Computed values

chalcopyrite ZnGeAs2 in I-42d, on the r2SCAN structure
functional: HSE06
theoretical band gap: 1.04 eV
expt.: band gap = 1.15 eV (chalcopyrite, at Γ)

wulfenite (MoO₄Pb) in I4₁/a
functional: r2SCAN+rVV10
bulk modulus: 80 GPa
expt.: bulk modulus = 64 GPa (scheelite type, 298 K, K' fixed at 4)

In₃Pd₂ in P3̄m1
functional: vdW-DF2
formation energy: -0.34 eV/atom
expt.: formation enthalpy = -285 kJ/mol (300 K, high-temperature direct drop calorimetry)

1T-PtS2 in P-3m1, on the r2SCAN+rVV10 structure
functional: QSGW
theoretical band gap: 1.21 eV
expt.: band gap = 0.95 eV

BaS₅Sn₂ in Pccn
functional: BEEF-vdW
theoretical least direct gap: 1.63 eV

antiperovskite CMgNi₃
functional: PBEsol
formation energy: -0.17 eV/atom

Cs₂In₂O₁₆Te₆ in P1̄, using the r²SCAN-relaxed structure
functional: HSE06
theoretical least direct gap: 4.42 eV

rocksalt EuS
functional: PBE0
remark: without LO-TO splitting
highest zone-center phonon frequency: 169 cm-1
expt.: zone-centre TO phonon = 178.4 cm⁻¹ (cubic, IR measurement)

1T-PdTe₂
functional: PBE
lattice constant a: 4.101 Å
lattice constant c: 5.205 Å
expt.: a = 4.03, c = 5.12 Å (CdI2 type (C6))

rock-salt EuSe in Fm-3m
functional: PBE
remark: the same as without the splitting, since it is a metal in PBE
highest phonon at Γ with LO-TO splitting: 133 cm⁻¹
expt.: zone-centre LO phonon = 176 cm⁻¹ (cubic, 4.2 K, Raman scattering)

D022 Al₃Ta
functional: r2SCAN+rVV10
lattice constant a: 3.830 Å
lattice constant c: 8.491 Å
expt.: a = 5.433 Å (D0_22, enlarged cell, a is sqrt2 times conventional)

O₈Te₃Zr in Ia3̄
functional: PBE0
theoretical least direct gap: 5.91 eV

wolframite InO₄Ta
functional: vdW-DF2
theoretical least direct gap: 3.39 eV

CuP₂ in P2₁/c
functional: r2SCANh
formation energy: -0.19 eV/atom
expt.: formation enthalpy = -121 kJ/mol, or -0.418 eV/atom (298 K)

C15 Co₂Nb
functional: rVV10
spin moment of Nb: 0.00 μB
spin moment of Co: 0.00 μB

La₂O₆S in C2/c
functional: optB88-vdW
lattice constant a: 14.401 Å
lattice constant b: 4.295 Å
lattice constant c: 8.405 Å
cell angle β: 107.10 degrees
expt.: a = 14.349, b = 4.285, c = 8.386 Å (powder, neutron and X-ray diffraction, on the paper's own axes)

orthorhombic FeLuO₃
functional: PBE
formation energy: -2.36 eV/atom

LiNiPO4 in Pnma
functional: optB86b-vdW
theoretical least direct gap: 1.41 eV
expt.: optical gap = 5.1 eV (powder, main absorption edge in diffuse reflectance)

I₄SeTl₆ in P4/mnc
functional: rev-vdW-DF2
theoretical least direct gap: 1.41 eV
expt.: band gap = 1.86 eV (tetragonal, direct)

BiO₉SmW₂ in Pnma
functional: B3LYP
formation energy: -2.50 eV/atom

tetragonal SeTl in I4/mcm
functional: AM05
lattice constant a: 8.063 Å
lattice constant c: 7.007 Å
expt.: a = 8.036, c = 7.014 Å (SeTl type (tI16))

GaPd in P2₁3
functional: r2SCANh
lattice constant a: 4.892 Å
expt.: a = 4.89 Å (FeSi type)

pyrite-type RuS2 in Pa-3
functional: PBE+D3
theoretical band gap: 0.56 eV
expt.: band gap = 1.3 eV (single crystal, optical)

Al₃LiN₄Sr in P1̄
functional: r2SCANh
lattice constant a: 5.825 Å
lattice constant b: 7.457 Å
lattice constant c: 9.896 Å
cell angle α: 83.63 degrees
cell angle β: 76.83 degrees
cell angle γ: 79.59 degrees

Al₄BaSe₇ in Pc
functional: HSE06
lattice constant a: 7.684 Å
lattice constant b: 6.588 Å
lattice constant c: 14.887 Å
cell angle β: 120.92 degrees

CuRbSe₃Zr in Cmcm
functional: BLYP
lattice constant a: 4.022 Å
lattice constant b: 15.911 Å
lattice constant c: 10.493 Å
expt.: a = 3.895 Å (single crystal, 293 K, single-crystal X-ray diffraction, on the paper's own axes)

MgCu2-type NdPt₂
functional: BEEF-vdW, with its ensemble's spread
formation energy: -1.03 eV/atom
expt.: formation enthalpy = -293.8 kJ/mol (powder, direct synthesis calorimetry)

Na₂S₆Sn₂Zn in Fdd2
functional: rev-vdW-DF2
lattice constant a: 13.057 Å
lattice constant b: 23.579 Å
lattice constant c: 7.265 Å
expt.: a = 12.951, b = 23.58, c = 7.285 Å (293 K, diffraction, on the paper's own axes)

tetragonal spinel Mn₃O₄
functional: BLYP
remark: without LO-TO splitting
highest zone-center phonon frequency: 581 cm-1
expt.: highest zone-centre phonon = 660 cm⁻¹ (tetragonal spinel, single crystal, 300 K, Raman scattering)

CdI2-type Br₂Co
functional: r2SCAN+D4
bulk modulus: 23 GPa
expt.: bulk modulus = 24.9 GPa

rocksalt FNa in Fm3̄m, using the r²SCAN-relaxed structure
functional: G₀W₀@HSE06
theoretical band gap: 12.37 eV
expt.: band gap = 11.5 eV (approximate value)

B2 TiCo in Pm-3m
functional: B3LYP
net magnetic moment: 0.45 μB/atom